Simulation summary

| Crystal | Space group | System | Method | Cell volume per atom [Å^3/atom] | measured |
|---|---|---|---|---|---|
| CuAgZnTiS₄ | I4̄ | - | r²SCAN0 | 20.3 | - |
| Au₃Sn₂Pb | R32 | - | DFT (LDA) | 22.8 | - |
| BaAg₂TiF₈ | P2/m | at 2 GPa | DFT-PBEsol | 14.8 | - |
| MgGaAsO | Pca2₁ | - | DFT (r2SCAN) | 16.8 | - |
| YZnSn₂ | P4/nmm | -1% biaxial strain in the (001) plane | r²SCAN+SOC | 23.0 | - |
| BaMgAsH | P3m1 | - | DFT-PBEsol | 21.5 | - |
| Cu₂GaAlSe₄ | I4̄2m | - | DFT-PBEsol | 21.4 | - |
| Zr₂TiNb₆ | Fmmm | at 6 GPa | DFT-PBEsol | 17.7 | - |
| Ir₂PtNi | I4̄m2 | +1.5% biaxial strain in the (001) plane | DFT-PBEsol | 13.6 | - |
| TiMn₃Au₈ | Immm | - | DFT (r2SCAN) | 16.8 | - |
| MgPbSeS | I4₁md | - | DFT (r2SCAN) | 24.0 | - |
| SnGeO₂ | P4/nmm | - | DFT (LDA) | 14.8 | - |
| Ti₂Ni₂Ga | Cmmm | - | DFT-PBEsol | 13.5 | - |
| CdHg₄Se₄Te | Imm2 | - | Stillinger-Weber (force field) | 29.2 | - |
| orthorhombic Ga₂Se₃ | - | - | PET-OMAD-S (machine-learned potential) | 24.4 | Ga2Se3 (Cc): volume = 24.56 Å³/atom (diffraction) |
| HgPbZn₃S₃Te₂ | Cm | - | r²SCANh | 26.4 | - |